compound; symmetry; case; theory; remark; result; experiment
(001) muriate of potash surface; -; film thickness 9.3 Å; DFT (LDA); -; valence band maximum below the vacuum level 6.41 eV; KCl (Fm-3m): ionisation energy = 8.6 eV (slow-electron absorption)
Al₂Ga₃NP₄; R3m; -; PET-OMat-S (machine-learned potential); -; lowest Γ-point phonon frequency excluding acoustic modes (imaginary reported as negative) 57.80 1/cm; -
(100) BaHfTe₃ surface; Pnma; film thickness 12.0 Å; DFT-PBE; doubtful: it includes the strain energy of another functional's geometry; surface energy per unit area 0.38 J/m²; -
rutile-type silicon(IV) oxide; -; -; DFT-PBE; -; "unit-cell parameter a 4.233 Å; lattice parameter c 2.693 Å"; a = 4.18, c = 2.66 Å (stishovite, 298 K)
Al₃As₂Sb; P3m1; Sn substituting for Sb, site fraction 1/4; DFT-PBE; doubtful: the moment doesn't fit the electron count, so bands are partly filled on this k-mesh; "total spin magnetic moment of the cell 0.555 Bohr magnetons; largest local magnetic moment (spin contribution) 0.077 Bohr magnetons"; -
TiSiC2; P63mc; (11-20) surface, 8.1 Å film; DFT-PBEsol; -; surface energy per unit area 2.16 J/m²; -
Cd3SSeTe; P3m1; neutral Cd vacancy (next to 3 S and 1 Te), 36-atom cell; DFT (r2SCAN); doubtful: the moment doesn't fit the electron count, so bands are partly filled on this k-mesh; "total spin magnetic moment of the cell 0.667 Bohr magnetons; largest local magnetic moment (spin contribution) 0.088 Bohr magnetons"; -
AuBiInNi₂; P3m1; -; DFT (LDA); -; near-Fermi-level density of states (DOS, window half-width ≈ 0.2 eV) 0.382 states/eV per atom; -